First-principles data

With HLE17, we obtain for Cs2Na2STe in P4mm (remark: doubtful) a directionally averaged hole effective mass (harmonic mean) of 1.484 m_e. With DFT (r2SCAN), we obtain for GaAl3NAs3 in P3m1 a formation energy from the elements of -0.5 eV atom⁻¹. Calculations on MnP-type PtGe in Pnma with DFT (LDA) yield a volume of 16 Å^3/atom. As measured, it has a volume of 16.08 Å³/atom (diffraction). With DFT (PBEsol), we obtain for Ca2Pd4SiGeBi2 in Amm2 (remark: without LO-TO splitting) a highest Γ-point phonon frequency of 327 1/cm.